Simulation summary

Q: What does DFT (PBEsol) give for In4AsPN2 in P-42m, no. 111?
A: The a is 5.483 Å, the c is 5.476 Å, the ρ is 5.984 g/cm3 and the nearest-neighbor distance averaged over all atoms is 2.310 Å.

Q: What does DFT (PBEsol) give for sidorenkite (Na3MnCPO7)?
A: The a is 5.145 Å, the lattice constant b is 6.738 Å, the c is 8.984 Å, the ρ is 2.974 g/cm3, the nearest-neighbor distance averaged over all atoms is 1.695 Å and the interaxial angle β in the conventional cell is 90.30 deg.
Experiment gives it a = 8.99, b = 6.74, c = 5.16 Å (synchrotron powder XRD, on the paper's own axes) and a density of 2.9 g/cm³ (sidorenkite).

Q: What does DFT (PBEsol) give for Ba3HfTi2O9 in Cmm2?
A: The a is 5.673 Å, the lattice constant b is 17.02 Å, the c is 4.113 Å, the ρ is 6.941 g/cm3 and the nearest-neighbor distance averaged over all atoms is 2.107 Å.

Task: estimate the rev-vdW-DF2 result for C in R-3m, no. 166 ((0001) biaxial strain, ε = -1%).
Answer: a 2.441 Å, c 20.49 Å, ρ 2.264 g/cm3, nearest-neighbor distance averaged over all atoms 1.409 Å, shortest C–X distance (X in the first shell) 1.409 Å and longest center-to-vertex distance in the C coordination polyhedron 1.409 Å
When unstrained C (hex, P63/mmc) is measured, the density is 2.26 g/cm³.

Q: What does DFT (PBEsol) give for KLaRu2O6 in Amm2, no. 38?
A: The a is 7.354 Å, the lattice constant b is 3.217 Å, the c is 10.14 Å, the ρ is 6.589 g/cm3, the nearest-neighbor distance averaged over all atoms is 2.075 Å and the shortest O–X distance (X in the first shell) is 1.846 Å.

Task: estimate the DFT (PBE) result for BaNiP in P213.
Answer: a 6.359 Å

Q: What does DFT (PBE) give for YCoGa5 in P4/mmm, no. 123 ((001) biaxial strain, ε = +3%)?
A: The a is 4.354 Å, the c is 6.718 Å, the ρ is 6.472 g/cm3, the nearest-neighbor distance averaged over all atoms is 2.663 Å, the shortest Co–X distance (X in the first shell) is 2.522 Å and the longest center-to-vertex distance in the Co coordination polyhedron is 2.522 Å.
In experiments on unstrained YCoGa5 (HoCoGa5 type, P4/mmm), a = 4.218, c = 6.805 Å.

Q: What does DFT (PBEsol) give for MgLa2S4 in Fd-3m, no. 227 (pressurized to 3 GPa)?
A: The a is 11.35 Å, the ρ is 3.911 g/cm3, the nearest-neighbor distance averaged over all atoms is 2.575 Å, the shortest La–X distance (X in the first shell) is 2.827 Å, the longest center-to-vertex distance in the La coordination polyhedron is 2.827 Å and the ΔV/V0 is -4.601 %.